PET-OMAD-S (machine-learned potential) run on ZnO (F-43m) finished: volume per atom = 11.8 Å^3/atom [expt.: ZnO (P63mc): volume 11.90 Å³/atom (298 K, diffraction)]
rev-vdW-DF2 run on PbSi2C2Sn (P3m1), -0.75% biaxial strain in the (0001) plane finished: volume per atom = 16.6 Å^3/atom
GFN1-xTB (tight binding) run on Al3GaP3As (R3m), +1% [0001] uniaxial strain finished: volume per atom = 21.8 Å^3/atom
PBE run on Ga2AsSb (P-4m2), at 2 GPa finished: volume per atom = 21.1 Å^3/atom
SevenNet-l3i5 (machine-learned potential) run on GeSi9 (I-4m2), +0.8% uniaxial strain along [100] finished: volume per atom = 20.8 Å^3/atom
rev-vdW-DF2 run on In2PCl (P-6m2), at 2 GPa finished: volume per atom = 30.2 Å^3/atom
r2SCAN run on CuCoTi2 (P4/mmm), -2% [100] uniaxial strain finished: volume per atom = 13.4 Å^3/atom
PBE+D3(BJ) run on TiHfCl8 (P2) finished: volume per atom = 26.1 Å^3/atom
SevenNet-0 (machine-learned potential) run on Ni4GeSi (P-6m2) finished: volume per atom = 11.4 Å^3/atom
PBE run on Ru2N (R-3m) finished: volume per atom = 11.2 Å^3/atom
PBEsol run on In2AgIrBa (I4mm), -1% [110] uniaxial strain finished: volume per atom = 24.3 Å^3/atom
PBEsol run on elpasolite LaLiCs2Br6 finished: volume per atom = 34.7 Å^3/atom
PET-OMAD-S (machine-learned potential) run on Co2Si (P6_3/mmc), at a pressure of 8 GPa finished: volume per atom = 10.0 Å^3/atom [expt.: Co2Si (Pnma) at ambient pressure: volume 10.89 Å³/atom (diffraction)]
PBE run on Sc2InAl2N5 (R-3m) finished: volume per atom = 10.6 Å^3/atom
r²SCAN+rVV10 run on Pb2Pd (I4/mcm), biaxial ε_∥ = +1%, (001) plane finished: volume per atom = 23.4 Å^3/atom [expt.: unstrained Pb2Pd (I4/mcm): volume 22.95 Å³/atom (diffraction)]
PBEsol run on Hg4MgTe5 (I-4m2) finished: volume per atom = 34.4 Å^3/atom
PBEsol run on GeTi3O8 (P312), -4.5% uniaxial strain along [0001] finished: volume per atom = 22.8 Å^3/atom
PET-MAD-S 1.6 (machine-learned potential) run on Na (Im-3m) finished: volume per atom = 37.6 Å^3/atom [expt.: volume 37.98 Å³/atom (78 K, diffraction)]
MACE-MPA-0 (machine-learned potential) run on WMoGeSi3 (P4mm), -1% biaxial strain in the (001) plane finished: volume per atom = 13.7 Å^3/atom
PBE+D3(BJ) run on HgCd3S2Se2 (Pmm2), biaxial ε_∥ = +0.75%, (100) plane finished: volume per atom = 27.3 Å^3/atom
MACE-MPA-0 (machine-learned potential) run on Ge2Si (Pmn21), -3% uniaxial strain along [001] finished: volume per atom = 22.0 Å^3/atom
Stillinger-Weber (force field) run on cadmoselite (CdSe) finished: volume per atom = 27.7 Å^3/atom [expt.: volume 28.05 Å³/atom (diffraction)]
PBEsol run on ScTaH2 (Pmmm) finished: volume per atom = 11.2 Å^3/atom
PET-OMAD-S (machine-learned potential) run on Al2PtTa (I4/mmm) finished: volume per atom = 15.7 Å^3/atom